MACE-MPA-0 (machine-learned potential) run on TlNi6Ta (P4/mmm) finished: lowest optical phonon at the zone centre (negative if imaginary) = 82.38 cm⁻¹
SevenNet-l3i5+D3(BJ) (machine-learned potential) run on tetragonal BiOBr (P4/nmm) finished: highest zone-centre vibration of the computed cell = 486.0 cm⁻¹
DFT-LDA run on cubic HgTe (F-43m) finished: volume = 33.6 Å³/atom [experiment: volume = 34.01 Å³/atom (diffraction)]
PET-OMat-S (machine-learned potential) run on NiCrBaAs2 (I-4m2), (100) in-plane biaxial strain of +3.6% finished: lowest optical phonon at the zone centre (negative if imaginary) = 67.87 cm⁻¹
DFT (r2SCAN) run on Sb3Te2 (R-3m) (remark: without LO-TO splitting) finished: highest zone-center phonon = 174 cm-1
rSCAN run on CaMg3 (Fm-3m) finished: density of states within about 0.2 eV of the Fermi level = 0.536 states/eV per atom, mean Fermi velocity = 6.753 10⁵ m/s
DFT (r2SCAN) run on NbW3 (Pm-3n) finished: density = 16.03 g/cm³, mean distance to the nearest neighbour = 2.631 Å, lattice constant a = 5.111 Å, mean distance from W to its 12 nearest neighbours = 2.943 Å, mean distance from Nb to its 12 nearest neighbours = 2.857 Å
optB86b-vdW run on ordered Si0.5Ge0.25Sn0.25 (R-3m) (remark: doubtful: it includes the strain energy of another functional's geometry) finished: formation energy = 0.12 eV/atom
DFT (PBEsol) run on HfS (P6_3/mmc), same cell size and shape as TiS finished: resistivity times mean free path, ρλ (in the basal plane) = 13.59 10⁻¹⁶ Ω m², resistivity times mean free path, ρλ (along c) = 13.41 10⁻¹⁶ Ω m²
PET-OMAD-S (machine-learned potential) run on NiRuMo2 (P4/mmm) finished: shear modulus (Hill average) = 118.8 GPa, Young's modulus (Hill average) = 308.3 GPa, elastic constant C11 = 343.6 GPa, elastic constant C12 = 233.1 GPa, elastic constant C13 = 181.9 GPa, elastic constant C33 = 403.1 GPa
HSE12s run on half-Heusler TiPtGe (F-43m), at 15 GPa finished: volume = 16.1 Å³/atom
rev-vdW-DF2 run on K4SiGeAs4 (I222) finished: formation energy = -0.43 eV/atom